Simulation summary

Crystal & Symmetry & System & Theory & Remark & Ionisation energy [eV] & experiment \\
\hline
Li$_2$NbBiO$_6$ (lithium niobium bismuth oxide) & R$\bar{3}$ & (11$\bar{2}$0) face, 7.8 Å film & HSE03 & - & 7.96 & - \\
ZrO2 & - & (100) film, about 8 Å thick, with Se for the outermost O & GGA-PBE & - & 6.50 & - \\
GeAsSe & - & nanosheet & r²SCAN & - & 5.93 & - \\
HgSO4 & Pmn21 & sheet, 2 layers & LDA & - & 7.49 & - \\
wurtzite aluminum nitride(10$\bar{1}$0) surface & - & 5.4 Å film & HSE06@PBE & - & 6.59 & AlN (P63mc): ionisation energy 9.5 eV (air-exposed epitaxial film, unchanged after sputter and anneal, synchrotron ARUPS) \\
GeSi$_3$(11$\bar{2}$0) surface & R3m & 7.8 Å film, hydrogen-capped & AM05 & - & 4.55 & - \\
SC16 gallium(III) arsenide(001) surface & Pa$\bar{3}$ & 7.1 Å film & GGA-PBE & - & 5.23 & GaAs (F-43m): ionisation energy 5.4 eV ((001) face, c(2x8) reconstruction, corrected value, ultraviolet photoemission) \\
rhombohedral tungsten disulphide & - & nanosheet, 5 layers & r2SCAN+D3(BJ) & doubtful & 5.12 & WS2 (R3m): ionisation energy 5.74 eV (film, 1 layer) \\